Task: estimate the optB88-vdW result for SrBaSb (I4/mmm).
Answer: computed band gap 0.0 eV

Task: estimate the HSE result for PbBiSe$_2$F (P4/nmm, #129) (at the lattice parameters of BaBiSe$_2$F).
Answer: computed band gap 1.2 eV

Q: What does r²SCAN give for Eu$_3$SnZnTe$_5$ (R3m, #160) (-1.5% (0001) biaxial strain) (remark: doubtful: the average over energy may be far from the value at the Fermi level itself, and can even change the other way)?
A: The mean density of states in a window of roughly ±0.2 eV centred on E$_F$ is 0.883 states/eV per atom and the DOS spin polarization near E$_F$ is 96.16 %.

Task: estimate the MACE-MPA-0 (machine-learned potential) result for Cd3HfRh8 (P3m1).
Answer: shear modulus (VRH average) 36.41 GPa, Hill Young's modulus E$_H$ 101.2 GPa, C11 215.6 GPa, C12 121.5 GPa, C13 111.5 GPa and C33 258.1 GPa

Task: estimate the PET-OMAD-S (machine-learned potential) result for ordered TaSi$_{0.5}$Ge$_{1.5}$ (C2, #5).
Answer: B$_0$ 165 GPa

Task: estimate the LDA result for CSe2 (P42/mnm) (at 4 GPa) (remark: doubtful).
Answer: directional harmonic mean hole mass ⟨1/m$_h$*⟩⁻¹ 0.532 m_e

Q: What does r²SCAN give for RuPt$_2$AgAl$_4$ (Pmmm, #47)?
A: The formation energy from the elements is -0.7 eV atom⁻¹.

Q: What does HSE give for Li$_6$AsBi (P$\bar{6}$m2, #187)?
A: The computed band gap is 0.7 eV.

Task: estimate the r²SCAN result for Mn$_2$Ru$_5$RhGa$_4$ (Cm, #8) (+2% (010) biaxial strain) (remark: not the ground state).
Answer: total magnetic moment per atom 0.5 μB/atom

Task: estimate the r2SCAN+rVV10 result for AlGa$_3$Sn$_4$S$_4$ (Pm, #6).
Answer: mean density of states in a window of roughly ±0.4 eV centred on E$_F$ 0.281 states/eV per atom

Task: estimate the rVV10 result for monoclinic C12Cl8AuN5O3 (C2) (remark: doubtful).
Answer: electron effective mass 2.36 m_e

Q: What does PET-MAD-S 1.6 (machine-learned potential) give for CsIBr$_6$ (R$\bar{3}$, #148)?
A: The C44 is 5.12 GPa, the ν (Hill average) is 0.272, the longitudinal wave speed c$_L$ in a polycrystal is 1.985 km/s, the transverse sound velocity v$_t$ of the polycrystalline aggregate is 1.110 km/s and the θ$_D$^el is 110.5 K.

Task: estimate the r²SCAN result for B2 AgSc (Pm$\bar{3}$m, #221) (remark: without LO-TO splitting).
Answer: highest phonon wavenumber at q = 0 (without LO–TO splitting) 165 cm^-1

Task: estimate the WC result for SrTl2As2 (R-3m).
Answer: computed band gap 0.0 eV

Q: What does rVV10 give for C$_{28}$H$_{14}$Cl$_2$N$_4$ (P$\bar{1}$, #2)?
A: The V/N is 11 Å³/atom.
When it is measured, the volume is 11.19 Å³/atom (274 K, diffraction).

Q: What does HSE give for CsCdIrCl$_6$ (P312, #149)?
A: The computed band gap is 3.9 eV.